NTi₂Zn(10-11) surface (P6₃/mmc) was studied in DFT (r2SCAN), where its surface energy equals 1.99 J/m².
Within PBE, Rh₃Ag/Ir(111) (ε = +2%, T = 150 °C) is found to have a d-band centre of -1.77 eV, a lowest exchange energy with the second layer of 0.26 eV, a CO adsorption energy of -2.03 eV and a C-O stretch of atop CO of 2011 cm⁻¹.
Experiment gives F4NaY (alloy, P-6) a formation enthalpy of -2311 kJ/mol (298 K, oxide melt solution calorimetry). Within DFT (r2SCAN), F₄NaY (P4/nbm) is found to have a formation energy of -4.01 eV per atom.
Within DFT (r2SCAN), pyrochlore Nd₂O₇Ti₂(110) surface is found to have a surface energy of 1.13 J/m².